Cu2AuSn2 in No. 156 (3 GPa) was studied in DFT-r2SCAN (remark: without LO-TO splitting), where its maximum zone-center phonon frequency (no LO-TO splitting) equals 199 cm-1.
Within DFT-PBEsol, Ag2GaInS4 in I-4 is found to have a shear modulus (VRH average) of 18.65 GPa, an E_VRH of 51.24 GPa, a C11 of 84.02 GPa, a C12 of 60.82 GPa and a C13 of 59.67 GPa.
Zr4N in No. 65 was studied in r²SCAN+rVV10, where its calculated bandgap energy equals 0.00 eV.
Within DFT-PBEsol, ScSbSe in No. 139 is found to have a bulk modulus of 77 GPa.
Within DFT (LDA), Sr2BiSbO6 in No. 148 (remark: doubtful: it includes the strain energy of another functional's geometry) is found to have a SrBiO3–SrSbO3 mixing energy (R-3 endmembers as reference) of -126.2 meV/atom.
NaSbW2O8 in No. 82 was studied in PET-OMAD-S (machine-learned potential) (remark: without LO-TO splitting), where its maximum zone-center phonon frequency (no LO-TO splitting) equals 882 cm-1.
AuAgCu in I4mm was studied in HISS+SOC, where its calculated bandgap energy equals 0.00 eV.
orthorhombic tungsten phosphide was studied in DFT-PBEsol, where its electrical resistivity at 300 K equals 34.7 μΩ·cm. Experimentally, WP (Pnma) has a resistivity of 40 μΩ cm (orthorhombic MnP-type (B31), single crystal, 295 K, four-probe resistivity).